{"formula": "Ba₃GeS₅", "sg": "Pnma", "case": "r2SCAN+rVV10 optimized structure", "xc": "CAM-B3LYP", "calculated least direct gap [eV]": 6.10, "lab value": "band gap = 3.0 eV (orthorhombic, single crystal)"}
{"formula": "orthorhombic perovskite LaScO₃", "case": "structure from r2SCAN relaxation", "xc": "G0W0 from r2SCAN", "calculated least direct gap [eV]": 6.98, "lab value": "band gap = 6.0 eV (onset of optical conductivity)"}
{"formula": "Sr2SnS3F2", "sg": "Pnma", "case": "on the r2SCAN structure", "xc": "HSE06 with spin-orbit coupling", "calculated least direct gap [eV]": 3.18}
{"formula": "Na₂CdGe₂S₆", "sg": "Cc", "xc": "HSE06+D3", "calculated least direct gap [eV]": 3.52}
{"formula": "CaAlSiN₃", "sg": "Cc", "xc": "vdW-DF3-opt2", "calculated least direct gap [eV]": 3.36, "lab value": "CaAlSiN3 (alloy, Cmc21): band gap = 5.0 eV"}
{"formula": "antifluorite Be₂C", "xc": "HSE06 hybrid DFT", "calculated least direct gap [eV]": 5.17}
{"formula": "Na₂Zn₃(SeO₃)₄", "sg": "C2/c", "case": "structure from r2SCAN relaxation", "xc": "G0W0 from r2SCAN", "calculated least direct gap [eV]": 6.40}
{"formula": "CuHg(SeO₃)₂", "sg": "P2₁/c", "case": "structure from r2SCAN relaxation", "xc": "r2SCAN0", "calculated least direct gap [eV]": 5.14}
{"formula": "Mg4Nb2O9", "sg": "P-3c1", "xc": "HSE06+D3", "calculated least direct gap [eV]": 5.41}
{"formula": "Na₃Sn₂ClF₆", "sg": "R3̄c", "case": "structure from r2SCAN relaxation", "xc": "QSGW with the vertex", "calculated least direct gap [eV]": 6.74}
{"formula": "NiTa2O6", "sg": "P42/mnm", "xc": "B3LYP", "calculated least direct gap [eV]": 4.71}
{"formula": "NbFeSb half-Heusler", "xc": "r2SCANh", "calculated least direct gap [eV]": 2.03}
{"formula": "tetragonal zircon BiVO₄", "sg": "I4₁/amd", "xc": "HSE06+D3", "calculated least direct gap [eV]": 3.73}
{"formula": "tetragonal ADA (NH₆AsO₄)", "xc": "r2SCAN meta-GGA", "calculated least direct gap [eV]": 5.17}
{"formula": "rocksalt BaTe", "xc": "AM05", "calculated least direct gap [eV]": 1.93}
{"formula": "Cs₂AgVS₄", "sg": "Fddd", "xc": "PBE+D3", "calculated least direct gap [eV]": 1.58}